Computed values

trigonal CaH$_2$O$_2$S$_2$Sn (space group P$\bar{3}$m1) / HSE06 with spin-orbit coupling where it matters, over all directions / electron effective mass m* 0.55 m_e
trigonal MgN$_3$Ti$_2$ (space group P$\bar{3}$m1) / Meep, on r2SCAN / wire-grid polarizer extinction ratio at 248 nm 37.7 dB / WGP transmittance at 248 nm 44 %
orthorhombic NbSe$_3$Tl (space group Cmc2$_1$), (023)-oriented surface / r2SCAN+rVV10 (remark: may be polar) / surface energy σ 0.4 J m-2
monoclinic Ag$_2$Cs$_3$ (space group C2/m), (001)-oriented surface / DFT (PBEsol) / vacuum work function 2.1 eV
perovskite-type RbNbO3 (space group Amm2) / DFT (r2SCAN) / calculated band gap 2.8 eV
rhombohedral CsLaS$_2$ (space group R$\bar{3}$m) / an optimally tuned hybrid (PBE-based) / optimally tuned α$_{SR}$ 31.4 % / WF spread Ω for the orbital used to tune the hybrid 2.70 Å²
monoclinic O$_7$P$_2$Ti (space group Pc), gap: HSE06, wavelength: 589, thickness: 500 / r2SCAN+rVV10 with independent particles and HSE06's gap, at 589 nm / n at 589 nm (for ħω < direct E$_g$) 1.71 / double refraction at 589 nm (if that is longer than the direct-gap wavelength) 0.166
orthorhombic BrDyS (space group Pmmn) / hybrid DFT (HSE06) (remark: 4f levels left out) / calculated band gap 3.8 eV
orthorhombic N$_3$Sc$_2$Ti (space group Immm) / DFT (r2SCAN) / average volume per atom 11 Å3/atom
tetragonal Cu$_4$Li$_2$S$_8$TaV (space group P$\bar{4}$2m), (001)-oriented surface / DFT (r2SCAN) / surface energy σ 0.3 J m-2
Cs4Fe3AuAl3H18 (space group P2/m) / r2SCAN+rVV10 / ρ 3.48 g/cm^3 / formation energy with respect to competing phases 40 meV/atom / cohesive energy per atom 2.80 eV/atom
2H-S$_2$W, temperature: 300 / HSE06+D3 / lattice thermal conductivity (LTC) along the highest-LTC direction, HSE06-BTE, 300 K 222.55 W m⁻¹ K⁻¹ / κ$_L$,avg (300 K, isotopically pure, BTE, HSE06) 208.19 W m⁻¹ K⁻¹ / Γ$_{4ph}$/Γ$_{total}$ of heat-carrying modes (300 K, BTE, HSE06) 4.5 % / Λ$_{50}$ at 300 K (phonon BTE, HSE06) 370.4 nm / a-axis lattice thermal conductivity at 300 K (BTE, HSE06) 222.55 W m⁻¹ K⁻¹ / b-axis lattice thermal conductivity at 300 K (HSE06, phonon BTE) 222.55 W m⁻¹ K⁻¹ [expt.: thermal conductivity = 124 W/(m K) (in the basal plane, 295 K)]